Calculated properties

Task: estimate the PET-OMat-S (machine-learned potential) result for a (100) slab of ordered Hf0.5Ti0.5Ge0.5Si1.5 (C2, #5) (6.5 Å film).
Answer: surface energy 1.57 J/m2

Task: estimate the PBEsol result for a (11-20) slab of TiTaCN (R3m, #160) (9.2 Å film).
Answer: mean distance to the nearest neighbour 2.085 Å, distance between the film's outermost nuclei 7.744 Å and shortest distance between two atoms 1.995 Å

Q: What does PBE give for a (100) slab of La2SnS5 (Pbam, #55) (11.9 Å film)?
A: The mean distance to the nearest neighbour is 2.689 Å, the distance between the film's outermost nuclei is 10.85 Å and the shortest distance between two atoms is 2.494 Å.

Task: estimate the PBE+D3(BJ) result for a substitutional W impurity at the Mo site (next to 6 Te) in MoSeTe (P-6m2, #187) (1 in 8).
Answer: substitution energy 0.60 eV

Experiment gives CdO (Fm-3m) a mean surface energy of 0.5 J/m² (rough surface enthalpy from heat of dissolution of powder, heat of solution calorimetry).
Task: estimate the PBE result for the (110) surface of CdO (F-43m) (5.5 Å film).
Answer: surface energy 0.72 J/m2

Task: estimate the PET-OMAD-S (machine-learned potential) result for In2AlP3 (P-3m1).
Answer: energy of formation -0.12 eV/atom

Q: What does r2SCAN give for the (111) surface of L12 Fe3Pd (Pm-3m) (6.5 Å film)?
A: The density of states within about 0.2 eV of the Fermi level is 1.062 states/eV per atom, the spin polarisation near the Fermi level is -82.46 % and the largest spin moment on one atom is 3.115 μB.

Q: What does PET-OMat-S (machine-learned potential) give for In2S2Se (C2, #5)?
A: The volume is 24.2 Å³/atom.

Q: What does PBE give for a substitutional Sr impurity at the Ba site (site 1 of 2) in Ba3HfZr2O9 (P4/mmm, #123) (1 in 6)?
A: The lattice constant a is 4.206 Å, the lattice constant c is 12.66 Å, the mean distance from the doped site to its 12 nearest neighbours is 2.960 Å and the change in volume per atom is -1.003 %.

Task: estimate the PBE result for a (11-20) slab of PbCdSSe (R3m, #160) (4.2 Å film).
Answer: ionization energy 5.18 eV

Q: What does MACE-MPA-0 (machine-learned potential) give for a neutral Zn-on-Li antisite defect in LiZn3 (P6_3/mmc, #194) (24-atom cell, Zn-rich)?
A: The defect formation energy is -0.07 eV.

Q: What does rev-vdW-DF2 give for the (11-20) surface of ScAlN2 (R-3m) (9.1 Å film)?
A: The electron affinity is 3.10 eV.

Q: What does r2SCAN give for a (11-20) slab of Cr2SbTe (P-6m2, #187) (4.0 Å film)?
A: The calculated band gap is 0.00 eV.

Q: What does PBE+D3(BJ) give for a neutral N interstitial defect in C15 CaAl2 (Fd-3m, #227) (24-atom cell, Ca-rich) (remark: doubtful: it includes the strain energy of another functional's geometry)?
A: The defect formation energy is -0.77 eV.

Q: What does r2SCAN+rVV10 give for the neutral Nb vacancy in NbMoC2 (P-3m1, #164) (36-atom cell)?
A: The density of states within about 0.4 eV of the Fermi level is 0.551 states/eV per atom.

Q: What does MACE-MPA-0 (machine-learned potential) give for the (001) surface of V4GaS8 (F-43m) (4.9 Å film)?
A: The surface energy is 0.32 J/m2.

Q: What does optB88-vdW give for LaRhSi3 (I4mm, #107)?
A: The density of states within about 0.2 eV of the Fermi level is 0.339 states/eV per atom.

Q: What does LDA give for ordered Zr0.25Hf0.75O2 (Cmmm, #65)?
A: The calculated band gap is 3.58 eV.

Task: estimate the PBE result for a (001) slab of bcc Fe (12.7 Å film).
Answer: density of states within about 0.2 eV of the Fermi level 1.119 states/eV per atom, spin polarisation near the Fermi level -4.99 % and largest spin moment on one atom 2.918 μB

Task: estimate the PBEsol result for the (100) surface of SnSiO4 (I-4) (5.3 Å film).
Answer: electron affinity 5.24 eV

Task: estimate the r2SCAN+rVV10 result for the (10-10) surface of SiGe (P63mc) (13.6 Å film, hydrogen-capped).
Answer: ionization energy 4.47 eV

In experiments on MgO (Fm-3m), the ionisation energy is 9.1 eV (UPS).
Q: What does HSE06@PBE give for a (11-20) slab of h-MgO (8.7 Å film)?
A: The ionization energy is 6.57 eV.

When undoped La2O3 (P-3m1) is measured, the band gap is 5.5 eV (optical edge).
Task: estimate the rVV10 result for a substitutional Zr impurity at the La site in hexagonal La2O3 (P-3m1, #164) (1 in 12).
Answer: calculated widest gap near the Fermi level 3.582 eV and calculated gap between filled and empty levels 0.000 eV

Q: What does HSE03 give for a 2D slab of O1-NiO2 (P-3m1, #164) (1 layer)?
A: The calculated band gap is 2.73 eV.